First-principles data

formula	symmetry	system	measured	theory	result
MgSO4	I41/amd	-	-	HSE06 hybrid DFT	formation energy with respect to competing phases 85 meV atom⁻¹
Y2Mn3S6	C2/m	-	-	r2SCAN meta-GGA	enthalpy of formation -1.6 eV per atom
Co3 O6 Ru1	R3, rhombohedral	-	-	r2SCAN+U	ρ 6.26 g/cm³; formation energy with respect to competing phases 63 meV atom⁻¹
LiMnP	P4/nmm	-	-	r2SCAN meta-GGA	cell volume per atom 16 Å³/atom
RbNa2BO3	Pmmn	-	-	r2SCAN+rVV10	net magnetization 0.0 μB/atom
Cu1 Na2 Ta1 Te4	I222, orthorhombic	-	-	r2SCAN+rVV10	net magnetization 0.0 μB/atom
MnH2CPO6	C2/m, monoclinic	-	-	r2SCAN+U	ρ 2.81 g/cm³; formation energy with respect to competing phases 25 meV atom⁻¹
H3 Li1 Ni2	C2/c, monoclinic	compare: mixture	-	BEEF-vdW	DFT formation energy E_form (BEEF-vdW) -0.087 eV per atom; BEEF-vdW ensemble spread in E_form 0.065 eV per atom; uncertainty in the energy above the competing-phase mixture 66 meV atom⁻¹; proportion of ensemble members predicting it to be more stable than the competing-phase mixture 26 %
Fe1 H6 Na1 Sr1	F-43m, cubic	-	-	r2SCAN meta-GGA	calculated energy band gap 1.1 eV
stannite CuZn2GaSe4	-	-	-	r2SCAN+rVV10	ρ 5.48 g/cm³; formation energy with respect to competing phases 4 meV atom⁻¹; E_coh per atom 3.36 eV per atom
K2OsO4 (potassium osmate)	P-62m, hexagonal	-	-	r2SCAN meta-GGA	ρ 4.96 g/cm³; E_coh per atom 4.59 eV per atom
LaSeI	Pmmn	-	-	GGA-PBE	cell volume per atom 47 Å³/atom
Ca1 Ge1 Na2 O4	I-42m, tetragonal	-	-	r2SCAN meta-GGA	enthalpy of formation -2.2 eV per atom
KFe2F6	C2/m	-	-	r2SCAN+rVV10	cell volume per atom 15 Å³/atom
SiAsH	P3m1	-	-	r2SCAN+rVV10	enthalpy of formation 0.0 eV per atom
KCr(C2O4)2·2H2O	C2/m, monoclinic	-	-	r2SCAN+U	enthalpy of formation -1.5 eV per atom
Ge2 Mn1 Zr2	P4/mbm, tetragonal	-	-	r2SCAN meta-GGA	net magnetization 0.6 μB/atom
B4 C1 La1 Ta4	Pmmn, orthorhombic	-	-	GGA-PBE	ρ 11.69 g/cm³; formation energy with respect to competing phases 84 meV atom⁻¹; E_coh per atom 7.58 eV per atom; N(EF) 0.34 per eV per atom
CeOF (cerium oxyfluoride)	P4/nmm, tetragonal	-	-	r2SCAN meta-GGA	ρ 6.23 g/cm³; formation energy with respect to competing phases -49 meV atom⁻¹; E_coh per atom 6.65 eV per atom
BaPtCl6 (barium hexachloroplatinate)	P63/m, hexagonal	-	-	r2SCAN+rVV10	ρ 4.17 g/cm³; formation energy with respect to competing phases 89 meV atom⁻¹; E_coh per atom 3.54 eV per atom
Be2 F6 Na1 Rb1	P21, monoclinic	-	-	r2SCAN meta-GGA	B0 23 GPa
Cs1 I4 In1	I41/a, tetragonal	-	-	HSEsol	calculated Eg^dir 3.26 eV; ρ 4.20 g/cm³
As2 Ba3 Cr2 O5 Sc2	I4/mmm, tetragonal	-	-	r2SCAN meta-GGA	net magnetization 0.0 μB/atom
Co1 Ge1 Mg1	P4/nmm, tetragonal	NSP calculation	-	r2SCAN meta-GGA	enthalpy of formation -0.2 eV per atom
Ac1 Ba1 Mn2 O6	Fm-3m, cubic	-	-	r2SCAN+U	net magnetization 0.7 μB/atom
Mn1 Mo5 O12	P-1, triclinic	-	-	r2SCAN+U	net magnetization 0.7 μB/atom
Br2 Eu2 H4 Zn1	C2, monoclinic	-	-	r2SCAN meta-GGA	enthalpy of formation -1.0 eV per atom
TaO2Br (tantalum dioxybromide)	Cmcm, orthorhombic	-	-	HSE06 hybrid DFT	calculated energy band gap 2.8 eV
As4 Au2 Rb1	I4/mmm, tetragonal	-	-	r2SCAN+rVV10	ρ 7.20 g/cm³; formation energy with respect to competing phases 89 meV atom⁻¹; E_coh per atom 3.09 eV per atom; N(EF) 0.25 per eV per atom
NpSe3	Pm-3n	-	-	the free ion's multiplets	μ_eff (free f ion, 300 K) 2.9 μ_B
F6 Li2 Mg1 Mn1	R3, rhombohedral	-	-	r2SCAN+U	enthalpy of formation -3.3 eV per atom
As1 Na1 S2	P21/c, monoclinic	start: r²SCAN	band gap 2.23 eV	GW (G0W0@r2SCAN)	calculated energy band gap 2.5 eV